Computed values

TM gives TaMo2C2 (P4/mbm) a DOS near EF (about ±0.4 eV) of 0.569 states/eV per atom.
HISS gives RuAgO4 (C2/c) (remark: doubtful: the cell isn't fully relaxed) a DOS near EF (about ±0.4 eV) of 0.239 states/eV per atom.
r²SCAN+D3(BJ) predicts that HfVS2Se2 (Pm) has a net magnetic moment μ of 0.18 μB per atom.
DFT (r2SCAN) gives a substitutional Cr impurity at the Ni site in Ni2VPO7 (Cm) (1 out of 6) a calculated E_gap (HOMO-LUMO) of 0.254 eV.
hybrid DFT (HSE06) gives Heusler NbCo2Al a DOS near EF (about ±0.2 eV) of 0.177 states/eV per atom, a spin polarization around the Fermi energy of 59.46 % and a maximum site-projected spin moment of 1.383 μ_B. In experiments on NbCo2Al (Fm-3m), the ordered moment is 0.67 μB (for Co).
DFT (r2SCAN) gives ZrO2 (C2/m) a calculated band gap of 4.93 eV. Measurements on ZrO2 (monoclinic, P21/c) find a band gap of 5.83 eV (direct).
r²SCAN+rVV10 predicts that a neutral C vacancy (next to 2 Fe) in Y2FeC2 (C2/m) (30-atom cell) has a DOS near EF (about ±0.4 eV) of 0.498 states/eV per atom, a spin polarization around the Fermi energy of -20.52 %, a total spin moment per cell of 10.89 μ_B and a maximum site-projected spin moment of 2.456 μ_B.
HSE12s gives a substitutional Cd impurity at the Mg site in Mg2ZnGa9 (P4/mmm) (1 out of 4) a DOS near EF (about ±0.4 eV) of 0.326 states/eV per atom.
vdW-DF3-opt2 gives the (001) surface of Al2GeO5 (Cmcm) (14.2 Å film) (remark: doubtful: it includes the strain energy of another functional's geometry) a surface energy per unit area of 1.74 J/m².
PBEsol+SOC gives CoInAgCu2 (Cmcm) a DOS near EF (about ±0.4 eV) of 0.709 states/eV per atom, a maximum site-projected spin moment of 1.541 μ_B and a largest magnitude of the atomic orbital moment μL of 0.090 μ_B.
hybrid DFT (HSE06) predicts that a substitutional Sb impurity at the As site in Mg2Si2P3As (C2) (1 out of 8) has a calculated maximum bandgap in the neighbourhood of the Fermi energy of 1.879 eV and a calculated E_gap (HOMO-LUMO) of 1.879 eV.
DFT (LDA) predicts that a substitutional In impurity at the Cd site (next to 1 S and 3 Se) in Mg2Cd2S3Se (P3m1) (1 out of 8) (remark: doubtful) has a total spin moment per cell of 0.000 μ_B and a maximum site-projected spin moment of 0.000 μ_B.